Simulation summary

When Ta2O5 (Amm2) is measured, the band gap is 4.0 eV (powder, diffuse reflectance). With DFT-PBE, we obtain for ditantalum pentoxide (Pbam, No. 55) a calculated largest energy gap near the Fermi level of 3.060 eV and a calculated HOMO-LUMO gap of 3.060 eV.
Measurements on Li2ZrTeO6 (R3) find a band gap of 4.08 eV. With DFT-HSE06, we obtain for Li2ZrTeO6 (R3) a calculated largest energy gap near the Fermi level of 4.764 eV and a calculated HOMO-LUMO gap of 4.764 eV.
With mBJ, we obtain for a N substitutional on O (N_O) (6-fold site) in Sr₂ZrSnO₆ (I4/m, No. 87) (16.7% N doping) a calculated largest energy gap near the Fermi level of 2.822 eV.
Experiment gives ScN (Fm-3m) a band gap of 0.9 eV. Calculations on zinc-blende scandium(III) nitride with HSE03 yield a calculated largest energy gap near the Fermi level of 3.402 eV and a calculated HOMO-LUMO gap of 3.402 eV.
Experimentally, undoped TiO2 (phase not stated) has a band gap of 3.0 eV (298 K). Calculations on a neutral O vacancy (V_O) (2-fold site) in titanium(IV) oxide (Pnma, No. 62) (supercell size: 24 atoms) with B3LYP yield a calculated largest energy gap near the Fermi level of 3.117 eV and a calculated HOMO-LUMO gap of 1.490 eV.
Calculations on neutral Ga on the Al site (Ga_Al) (site 1 of 5) in GaAl₅P₆ (Cm, No. 8) (supercell size: 36 atoms) with HSE06@PBE yield a calculated largest energy gap near the Fermi level of 2.663 eV and a calculated HOMO-LUMO gap of 2.663 eV.
Calculations on MgCdTe₂ (P3m1, No. 156) with DFT-r2SCAN yield a calculated largest energy gap near the Fermi level of 1.838 eV and a calculated HOMO-LUMO gap of 1.838 eV.
With BLYP, we obtain for YSc₂Al₂N₅ (R3m, No. 160) a calculated largest energy gap near the Fermi level of 0.272 eV and a calculated HOMO-LUMO gap of 0.272 eV.
Calculations on Zn₂Ga₃AlO₈ (R3̄m, No. 166) with HSE06@PBE yield a calculated largest energy gap near the Fermi level of 4.632 eV and a calculated HOMO-LUMO gap of 4.632 eV.
Experimentally, undoped CdSnO3 (perovskite) has a band gap of 3.0 eV. With DFT-PBEsol, we obtain for a neutral Sn vacancy (V_Sn) in cadmium metastannate (C2/m, No. 12) (supercell size: 30 atoms) a calculated largest energy gap near the Fermi level of 0.420 eV and a calculated HOMO-LUMO gap of 0.000 eV.
With DFT-HSE06, we obtain for Ti₄Pt₄Ge₃Si (Amm2, No. 38) a calculated largest energy gap near the Fermi level of 1.672 eV and a calculated HOMO-LUMO gap of 1.672 eV.
Experiment gives Al0.25Ga0.75N (alloy) an optical gap of 4.2 eV (film, nanostructure, 10 K, approximate absorption edge, waveguide layer in GaN quantum dot heterostructure, photoluminescence excitation). With AM05, we obtain for a neutral Al vacancy (V_Al) in Ga₃AlN₄ (P4̄3m, No. 215) (supercell size: 32 atoms) a calculated largest energy gap near the Fermi level of 1.860 eV and a calculated HOMO-LUMO gap of 0.363 eV.
Calculations on B substituting for C in alpha-cristobalite-like CO2 (P41212) (25% B) with HSE03 yield a calculated largest energy gap near the Fermi level of 7.826 eV, a calculated HOMO-LUMO gap of 0.000 eV, a total spin moment ms of the cell of 0.997 μ_B and a maximum spin magnetic moment on a single atom of 0.155 μ_B.
With HSE06@PBE, we obtain for an In substitutional on Al (In_Al) (site 5 of 6) in Al₂AsP (P3m1, No. 156) (on 1 of 18 sublattice sites) a calculated largest energy gap near the Fermi level of 1.760 eV and a calculated HOMO-LUMO gap of 1.760 eV.
As measured, Si3N4 (amorphous) has a band gap of 5.0 eV (approximate value). Calculations on willemite-II trisilicon tetranitride (I4̄3d, No. 220) with r²SCAN+rVV10 yield a calculated largest energy gap near the Fermi level of 4.618 eV and a calculated HOMO-LUMO gap of 4.618 eV.
With DFT-PBE, we obtain for P substituting for S (site 2 of 3) in Hf4S7Se (P3m1) (1 in 21) a calculated largest energy gap near the Fermi level of 0.664 eV and a calculated HOMO-LUMO gap of 0.000 eV.
With PBEsol+D3(BJ), we obtain for an Al substitutional on Ge (Al_Ge) in GeSiC₂ (P6̄m2, No. 187) (on 1 of 9 sublattice sites) a calculated largest energy gap near the Fermi level of 1.141 eV and a calculated HOMO-LUMO gap of 0.000 eV.
With HSE06@PBE, we obtain for Mg₂CdZnO₄ (P3m1, No. 156) a calculated largest energy gap near the Fermi level of 2.366 eV and a calculated HOMO-LUMO gap of 2.366 eV.
Calculations on Ga₅Al₂Sb₇ (Imm2, No. 44) with HSE06@PBE yield a calculated largest energy gap near the Fermi level of 0.962 eV and a calculated HOMO-LUMO gap of 0.962 eV.
Calculations on neutral Si on the Ge site (Si_Ge) (site 11 of 11) in Ge₁₁Si (P1, No. 1) (supercell size: 24 atoms) with DFT-HSE06 yield a calculated largest energy gap near the Fermi level of 0.672 eV and a calculated HOMO-LUMO gap of 0.672 eV.
When undoped SrTiO3 (Pm-3m) is measured, the band gap is 3.2 eV (bulk). With HSE03, we obtain for a vanadium substitutional on Ti in strontium titanium trioxide (Pm, No. 6) (on 1 of 6 sublattice sites) (remark: doubtful) a calculated largest energy gap near the Fermi level of 1.687 eV.
Experimentally, Cd0.5Zn0.5S0.5Se0.5 (wurtzite, P63mc) has a band gap of 2.43 eV (film, 300 K, optical transmission). Calculations on CdZnSSe (R3m) with HSE06@PBE yield a calculated largest energy gap near the Fermi level of 2.130 eV and a calculated HOMO-LUMO gap of 2.130 eV.
Calculations on a neutral Ge-on-Si antisite in Ge3Si3N8 (P-6) (28-atom cell) with DFT-PBE yield a calculated largest energy gap near the Fermi level of 2.886 eV and a calculated HOMO-LUMO gap of 2.886 eV.
With revPBE, we obtain for SnSi₅Ge₆ (Pm, No. 6) a calculated largest energy gap near the Fermi level of 0.372 eV and a calculated HOMO-LUMO gap of 0.372 eV.